Calculated properties

| Crystal | Space group | Case | Functional | Remark | Ionization potential [eV] | observed |
|---|---|---|---|---|---|---|
| Li$_{4}$UO$_{5}$ | I4/m | (110) face, 14.2 Å film | TASK | - | 5.42 | - |
| CsHgBrI2 | P21/m | (010) surface, 6.7 Å film | PBEsol | - | 6.29 | - |
| PbZnTe$_{2}$ | - | neutral Te vacancy defect (v$_\text{Te}$) (next to 3 Pb) in a sheet, 36-atom cell | PBEsol+D3 | doubtful | 5.08 | - |
| InAl$_{2}$As$_{3}$ | Pmn2$_{1}$ | (100) face, 8.2 Å film | LDA | - | 5.46 | - |
| ZrTe$_{2}$ (zirconium ditelluride) | C2/m | (010) face, 3.9 Å film | optB88-vdW | - | 5.11 | - |
| ScI$_{3}$ (scandium iodide) | R$\bar{3}$ | atomically thin sheet, 3 layers | r2SCAN+D3(BJ) | - | 6.50 | - |
| InAl2NP2 | Imm2 | (100) surface, 5.6 Å film | LDA | - | 5.61 | - |
| SiGe | P2$_{1}$/m | (010) face, 3.9 Å film, hydrogen-capped | HSE06 | - | 5.37 | - |
| Zr$_{2}$S$_{3}$Se | C2/m | atomically thin sheet, 2 layers | LDA | - | 6.22 | ZrS1.5Se0.5 (alloy, P-3m1): ionisation energy = 6.74 eV ((001) face, photoemission threshold) |
| NaLiTe | Pnma | (010) face, 9.1 Å film | GAM | - | 4.43 | - |
| Fe$_{2}$HfF$_{8}$ | I$\bar{4}$2m | (110) face, 7.0 Å film | PBEsol+U | - | 6.52 | - |
| RbIF | I4/mmm | (101) face, 8.1 Å film | HSE06 | - | 4.94 | - |